Compound & Space group & System & Method & Remark & Result & experiment \\
\hline
rutile titania & - & - & DFT (LDA) & - & computed bandgap energy 1.81 eV & band gap 3.0 eV (rutile) \\
scandium mononitride & P63/mmc & P-3m1 starting geometry & DFT-PBEsol & - & electronic DOS in a window of about ±0.2 eV centered on the Fermi energy 0.091 states/eV per atom; ΔE relative to the B1 phase 253.9 meV atom⁻¹ & - \\
Cd2AsCl & P3m1 & +2.4% biaxial strain in the (0001) plane & DFT-PBE & - & unit cell dimension a 4.600 Å; unit-cell parameter c 6.869 Å; ρ 4.422 g/cm3; nearest-neighbor distance averaged over all atoms 2.666 Å; min. As–1NN distance 2.572 Å; longest As–X distance (X = first-shell neighbor) 2.662 Å & - \\
calcium dichloride & R-3m & - & DFT-HSE06 & - & computed bandgap energy 6.75 eV & CaCl2 (Pnnm): band gap 10.5 eV (single crystal, XPS and quantum yield) \\
magnesium cadmium zinc oxide (MgCdZn2O4) & P1 & P1 ordering, 60% unlike pairs & SevenNet-l3i5 (machine-learned potential) & - & average volume per atom 13.4 A^3/atom & - \\
Nd2CuO4 & I4/mmm & +1.5% biaxial strain in the (001) plane, other dimensions held & DFT-PBEsol & - & electronic DOS in a window of about ±0.2 eV centered on the Fermi energy 1.693 states/eV per atom; spin polarization near EF 95.29 %; largest atomic spin magnetic moment 2.765 Bohr magnetons; strain energy 7.783 meV atom⁻¹; average in-plane normal stress (+ tensile, − compressive) 6.311 GPa & unstrained Nd2CuO4 (I4/mmm): ordered moment 1.3 μB (for Nd, 0.4 K, neutron diffraction) \\
gallium monosulfide & - & isolated sheet, biaxial strain ε∥ = +1.2% & HSEsol & - & computed bandgap energy 2.98 eV & - \\
tin platinum sulfide (SnPtS4) & - & isolated sheet & DFT-r2SCAN & - & nearest-neighbor distance averaged over all atoms 2.426 Å; out-of-plane distance between the outermost atoms 2.797 Å; unit cell dimension a 3.607 Å; cell parameter along the b axis 6.229 Å; S-site bond length averaged over the 3 nearest neighbours 2.481 Å & - \\
BiSbSeTe2 & P1 & - & SevenNet-l3i5+D3(BJ) (machine-learned potential) & - & average volume per atom 30.8 A^3/atom & - \\
BaCa2PAs & P4mm & +0.8% (100) biaxial strain & SevenNet-l3i5 (machine-learned potential) & - & strain energy 0.699 meV atom⁻¹; average in-plane normal stress (+ tensile, − compressive) 0.376 GPa & - \\
MoGeSi & I4mm & uniaxial [110] strain of +4.5%, laterally clamped & DFT-PBE & - & strain energy 31.49 meV atom⁻¹; tension-positive uniaxial stress 14.76 GPa & - \\
h-magnesia & P63/mmc & - & HSE06@PBE & - & computed bandgap energy 4.87 eV & MgO (Fm-3m): band gap 7.8 eV \\
Ni6BGa2 & P-62m & - & DFT-PBE & - & total DOS at the Fermi energy 0.674 states/eV per atom & - \\
AuSb4 & C2/c & - & DFT-r2SCAN & - & E_f 0.10 eV per atom & - \\
tetragonal bismuthyl iodide & P4/nmm & - & DFT-PBE & - & hole conductivity effective mass (directional harmonic mean) 0.618 m₀ & - \\
La3Ru4Fe4B6 & Fmm2 & - & PET-OMat-S (machine-learned potential) & without LO-TO splitting & highest phonon wavenumber at q = 0 (without LO–TO splitting) 618 1/cm & - \\
lanthanum yttrium aluminum oxide (LaYAl2O6) & R32 & -1% (0001) biaxial strain & DFT (LDA) & - & electron effective mass 1.22 m₀ & - \\
GeSi9 & R3m & - & SevenNet-0 (machine-learned potential) & - & polycrystalline shear modulus in the Voigt-Reuss-Hill approximation 45.74 GPa; E_VRH 117.5 GPa; elastic constant C11 156.5 GPa; elastic constant C12 61.39 GPa; elastic constant C13 56.33 GPa; elastic constant C33 156.7 GPa & - \\
Pb2Ge5Si5 & P3m1 & +0.8% biaxial strain in the (0001) plane & DFT-r2SCAN & - & electronic DOS in a window of about ±0.4 eV centered on the Fermi energy 0.076 states/eV per atom; strain energy 1.349 meV atom⁻¹; average in-plane normal stress (+ tensile, − compressive) 1.168 GPa & - \\
molybdenum(IV) oxide & Fm-3m & - & DFT-PBEsol & doubtful: it includes the strain energy of another functional's geometry & E_f -1.73 eV per atom & MoO2 (P21/c): formation enthalpy -588 kJ/mol (298 K) \\
rubidium lithium tantalum oxide (RbLiTa2O6) & Amm2 & - & WC & doubtful: it includes the strain energy of another functional's geometry & E_f -2.64 eV per atom & - \\
alpha-Si3N4 & P31c & -1.5% biaxial strain in the (0001) plane & DFT-HSE06 & - & computed bandgap energy 6.38 eV & unstrained Si3N4 (P31c): optical gap 5.6 eV (powder, diffuse reflectance edge) \\
HfPtSe4 & P2/m & +0.5% biaxial strain in the (100) plane & r2SCAN+D3(BJ) & - & average volume per atom 23.6 A^3/atom & - \\
Sn4Ge2HfSiO16 & Fmmm & - & DFT-r2SCAN & - & hole conductivity effective mass (directional harmonic mean) 1.884 m₀ & - \\
In2Ca2AsSb & P4mm & - & PET-OMAD-S (machine-learned potential) & - & K0 35 GPa & - \\
Ge4NH4Br & - & isolated sheet & DFT-PBEsol & doubtful & electron affinity χ 3.30 eV & - \\
Al2CS & R3m & -1.2% (0001) biaxial strain & r2SCAN+D3(BJ) & - & electron effective mass 0.33 m₀ & - \\
Li4OI2 & - & isolated sheet, biaxial strain ε∥ = +0.75% & DFT-HSE06 & - & computed bandgap energy 5.39 eV & - \\
strontium barium zirconium oxide (SrBaZr2O6) & P4/mmm & +4.5% [001]/[100] shear strain & DFT-PBEsol & doubtful & hole conductivity effective mass (directional harmonic mean) 1.232 m₀ & - \\
strontium aluminum hafnium oxide (SrAl2HfO6) & I-42m & - & SevenNet-l3i5 (machine-learned potential) & - & average volume per atom 10.3 A^3/atom & - \\
Ba2LaCo3O7 & Pmmm & - & DFT-PBEsol & - & average volume per atom 13.2 A^3/atom & - \\
MnC2O6 & P21/c & AFM, alternating (001) planes & r2SCAN+D3(BJ) & - & magnetic moment per atom 0.00 μ_B/atom & - \\